1. zirconium monocarbide (Fm-3m, cubic), fixed TiC cell: DFT-PBE (remark: without LO-TO splitting) top optical phonon 638 cm⁻¹
2. Ge2GaSb3Te4Se4 (Cm, monoclinic): PET-OMAD-S (machine-learned potential) (remark: without LO-TO splitting) top optical phonon 198 cm⁻¹
3. GaN (P63/mmc): DFT-PBE (remark: without LO-TO splitting) top optical phonon 576 cm⁻¹ [experimental value: GaN (F-43m): highest zone-centre phonon = 552 cm⁻¹]
4. Rb2TeCl3Br3 (R3m): PET-OMAD-S+D3(BJ) (machine-learned potential) (remark: without LO-TO splitting) top optical phonon 265 cm⁻¹
5. copper(II) oxide (P42/mmc, tetragonal), (001) biaxial strain, ε = -1.5%: DFT-PBE (remark: without LO-TO splitting) top optical phonon 515 cm⁻¹ [experimental value: unstrained CuO (monoclinic tenorite, C2/c): highest zone-centre phonon = 633.5 cm⁻¹ (powder, in situ Raman)]
6. ZrHf2Nb (Pmm2, orthorhombic): PET-OMAD-S (machine-learned potential) (remark: without LO-TO splitting) top optical phonon 160 cm⁻¹
7. spinel Y2CdS4, at a pressure of 1 GPa: r²SCAN+D3(BJ)-ATM (remark: without LO-TO splitting) top optical phonon 348 cm⁻¹
8. SnBi (Fm-3m, cubic): DFT-PBEsol (remark: without LO-TO splitting) top optical phonon 83 cm⁻¹
9. Zn5HgTe6 (P3m1): MACE-MPA-0 (machine-learned potential) (remark: without LO-TO splitting) top optical phonon 179 cm⁻¹
10. GeBi2Te4 (I-4m2): PET-MAD-S 1.6 (machine-learned potential) (remark: without LO-TO splitting) top optical phonon 111 cm⁻¹ [experimental value: GeBi2Te4 (R-3m): highest zone-centre phonon = 159.8 cm⁻¹ (single crystal, 4 K, Raman scattering)]
11. Mg2AsI (R3m, rhombohedral): PBE+D3(BJ) (remark: without LO-TO splitting) top optical phonon 349 cm⁻¹
12. HgCd2S2Se (P3m1, trigonal): PET-OMat-S (machine-learned potential) (remark: without LO-TO splitting) top optical phonon 268 cm⁻¹
13. IrZrP2 (P4/nmm, tetragonal): DFT-PBE (remark: without LO-TO splitting) top optical phonon 357 cm⁻¹
14. potassium iodide, 2D sheet: DFT-PBEsol (remark: without LO-TO splitting) top optical phonon 112 cm⁻¹
15. Ga2Cu (P4/mmm, tetragonal): PET-OMat-S (machine-learned potential) (remark: without LO-TO splitting) top optical phonon 223 cm⁻¹
16. antimony tritelluride (R-3m, rhombohedral), (0001) biaxial strain, ε = -2%: PBE+D3(BJ) (remark: without LO-TO splitting) top optical phonon 175 cm⁻¹ [experimental value: unstrained Sb2Te3 (rhombohedral, R-3m): highest zone-centre phonon = 165 cm⁻¹ (Raman spectroscopy)]